Simulation summary

1. NaCr2ThO8 in I-4m2: r2SCAN+U abs(CQ) for Th 2215 MHz, highest NQR transition frequency for Th 665 MHz
2. Zr4N5 in C2/m: r2SCAN meta-GGA Zr 4d projected DOS at the Fermi level (states/eV per Zr atom) 0.39, N 2p projected DOS at the Fermi level (states/eV per N atom) 0.074
3. MgZn2F6 in #136: r2SCAN meta-GGA average electron effective mass 0.50 m₀
4. C20H14N2O in P-1: r2SCAN+rVV10 volume per atom 9.8 A^3/atom
5. ZrV2Ga2 in #139: r2SCAN meta-GGA imaginary dielectric function ε2 (interband only) at 0.5 eV 46, imaginary dielectric function ε2 (interband only) at 0.75 eV 27, imaginary dielectric function ε2 (interband only) at 1 eV 25, imaginary dielectric function ε2 (interband only) at 1.25 eV 22, imaginary dielectric function ε2 (interband only) at 1.5 eV 25, imaginary dielectric function ε2 (interband only) at 2 eV 25
6. Cu(BF4)F in P4/n: r2SCAN meta-GGA formation energy from the elements -2.52 eV/atom
7. ZnInAlSe4 in #82: r2SCAN+rVV10 C11 62.9 GPa, C12 38.8 GPa, C13 31.6 GPa, C33 62.1 GPa, C44 30.5 GPa, C66 38.7 GPa
8. Ca3Pd2Sb4 in #12: r2SCAN+rVV10 average QTAIM charge of Ca 1.39 e, average QTAIM charge of Pd -0.65 e, average QTAIM charge of Sb -0.72 e
9. Ba2SrPt7B2 in #166: r2SCAN meta-GGA formation energy from the elements -0.82 eV/atom
10. Ti5MoSn2 in #139: r2SCAN meta-GGA closest Ti–Mo contact distance 2.79 Å, NN Ti–Ti separation 2.79 Å, closest Ti–Sn contact distance 2.91 Å
11. CsLiTlCl3 in #11: r2SCAN+rVV10 calculated energy gap 4.13 eV
12. Hf5AuZn4 in #123: r2SCAN meta-GGA closest Hf–Zn contact distance 2.84 Å, closest Hf–Au contact distance 2.93 Å
13. Sr3AlN3 in #176: r2SCAN shifted to the HSE06 gap refractive index for 589 nm light polarised normal to the c axis 2.77, nc(589 nm) 2.35
14. Tl3YSc2Te6 in #12: r2SCAN+rVV10 average QTAIM charge of Tl 0.49 e, average QTAIM charge of Y 1.84 e, average QTAIM charge of Sc 1.70 e, average QTAIM charge of Te -1.12 e
15. Tl4MoF7 in #12: r2SCAN+U magnitude of ms(Mo) with SOC 1.72 μ_B
16. Cu2C3N3H5I2 in #2: r2SCAN+rVV10 volume per atom 14.4 A^3/atom [lab value: volume 15.11 Å³/atom (293 K, diffraction)]